DFT results

- B2 Ga1 N1 P2 in P3m1, trigonal: PBEsol formation energy from the elements -0.5 eV per atom
- 8H-zinc sulphide in P6<sub>3</sub>mc, hexagonal, +1.6% equibiaxial strain in (11-20): evGW@r²SCAN calculated electronic band gap 3.8 eV; vs experiment: unstrained ZnS (8H, P63mc): band gap = 3.83 eV
- Rb2HgBr3Cl in Cm: r2SCAN (remark: without LO-TO splitting) highest phonon wavenumber at q = 0 (without LO–TO splitting) 260 1/cm
- Ba1 Cd2 Sb4 Sr3 in Cm, monoclinic: HSE06 calculated electronic band gap 1.1 eV
- As2 Ga3 Sb1 in P3m1, trigonal, at the lattice parameters of In<sub>3</sub>As<sub>2</sub>Sb: LDA N(E) within ~0.2 eV of E<sub>F</sub> 0.077 states/eV per atom
- Be1 Mg3 S1 Te3 in R3m, rhombohedral: TM hole eff. mass (directional harmonic avg.) 0.576 m_0
- As2 B3 Sb1 in P3m1, trigonal, -2.25% equibiaxial strain in (10-10): WC calculated smallest direct gap 1.325 eV
- aluminum oxide (Al<sub>2</sub>O<sub>3</sub>) in R3m, rhombohedral, +3% equibiaxial strain in (0001), other strain components zero: PET-MAD-S 1.6 (machine-learned potential) strain energy 29.33 meV atom⁻¹, average in-plane normal stress (+ tensile, − compressive) 16.14 GPa
- BeCd3Se4 in P-43m: PET-OMAD-S+D3(BJ) (machine-learned potential) formation energy from the elements -0.5 eV per atom
- chromium tetraboride (CrB<sub>4</sub>) in Immm, orthorhombic, uniaxial strain ∥ [100]: -0.8%: HSE06 lowest zone-centre optic mode frequency (negative when imaginary) 388.3 1/cm
- Mo5 Ta1 in P2/m, monoclinic, uniaxial strain ∥ [100]: +2%: HSE06 atomic volume 16 Å^3/atom
- ordered Ge<sub>2.5</sub>Sn<sub>0.5</sub>N<sub>4</sub> in R-3m, rhombohedral: r2SCAN calculated electronic band gap 1.8 eV
- Mg1 Pb2 Se4 Sn1 in P2/m, monoclinic: r2SCAN formation energy from the elements -0.8 eV per atom
- Br1 Cs1 H1 I1 in Pm, monoclinic: LDA static k value 7
- Br1 Cl1 I2 Se2 in P1, triclinic: rVV10 maximum zone-centre vibrational frequency of the computational cell 306.4 1/cm, mixing energy relative to SeICl and SeIBr in the P1 structure 0.288 meV atom⁻¹
- In2BAl2N5 in R3m: r2SCAN (remark: without LO-TO splitting) highest phonon wavenumber at q = 0 (without LO–TO splitting) 1131 1/cm
- K1 Li1 O1 in Cmce, orthorhombic, sheared by +2.25% between the [100] and [010] axes: PET-OMAD-S+D3(BJ) (machine-learned potential) strain energy 0.109 meV atom⁻¹, shearing stress 0.147 GPa
- K6Cu2IBr3 in C2: PBEsol Debye temperature Θ<sub>D</sub> from the average sound velocity 151.9 K
- molybdenum sesquioxide (Mo<sub>2</sub>O<sub>3</sub>) in R-3c, rhombohedral, uniaxial strain ∥ [11-20]: +0.5%: HSE06 atomic volume 10 Å^3/atom
- Pd2AuZn3 in P4/mmm, at 5 GPa: PBEsol+SOC N(E) within ~0.2 eV of E<sub>F</sub> 0.294 states/eV per atom
- cubic CaGeO3 perovskite in Pm-3m: AFQMC atomic volume 10 Å^3/atom; vs experiment: CaGeO3 (Pnma): volume = 10.32 Å³/atom (diffraction)
- MgCdZn4Te6 in P3m1: SevenNet-0 (machine-learned potential) elastic stiffness c44 11.62 GPa, ν<sub>VRH</sub> 0.346, polycrystalline longitudinal sound velocity 3.382 km s⁻¹, transverse sound velocity v<sub>t</sub> of the polycrystalline aggregate 1.639 km s⁻¹, Debye temperature Θ<sub>D</sub> from the average sound velocity 173.8 K
- Co2 Cu1 Nb3 in P-3m1, trigonal, uniaxial strain ∥ [11-20]: +2%: MACE-MPA-0 (machine-learned potential) lowest zone-centre optic mode frequency (negative when imaginary) 72.01 1/cm
- CaB2GeO6 in R-3: r2SCAN (remark: without LO-TO splitting) highest phonon wavenumber at q = 0 (without LO–TO splitting) 1247 1/cm
- PbCdSe2 in Pmc21: PBEsol lowest zone-centre optic mode frequency (negative when imaginary) 13.19 1/cm, relative permittivity ε<sub>r</sub> (electronic contribution, averaged over directions) 8.266, long-wavelength refractive index n<sub>∞</sub> averaged over polarisation directions 2.875
- Al2 N4 Sc1 Y1 in P2/m, monoclinic: r2SCAN hole eff. mass (directional harmonic avg.) 0.472 m_0
- PTO (PbTiO<sub>3</sub>) in P2<sub>1</sub>/m, monoclinic: r2SCAN bulk modulus B 54 GPa; vs experiment: PbTiO3 (tetragonal perovskite, P4mm): bulk modulus = 85.7 GPa (X-ray diffraction)
- Cd1 F6 K2 in Fm-3m, cubic: r2SCAN atomic volume 16 Å^3/atom
- B1 In1 N4 Sc2 in Pm, monoclinic: PBEsol (remark: without LO-TO splitting) highest phonon wavenumber at q = 0 (without LO–TO splitting) 1074 1/cm
- Be1 Cd1 Se2 in Cm, monoclinic, -2.25% equibiaxial strain in (010), other strain components zero: PBEsol (remark: without LO-TO splitting) highest phonon wavenumber at q = 0 (without LO–TO splitting) 537 1/cm
- O6 Pb2 Sc1 Ta1 in Amm2, orthorhombic: r2SCAN hole eff. mass (directional harmonic avg.) 0.619 m_0
- Ag1 Bi1 Rb2 in Cmcm, orthorhombic: TASK average electron effective mass 0.29 m_0